DFT results

Compound  Space group  System  Functional  Average volume per atom [Å^3/atom]  experimental value
BaNiSn  C2/m  -  PBEsol  25.9  -
Ba2CuAgSb2  P-6m2  (1+1) SL  WC  29.5  -
MgZnC  P4/nmm  (1+1) SL  PBEsol  12.1  -
NaCl-type SrO  -  -  r2SCAN  17.3  volume 17.18 Å³/atom (diffraction)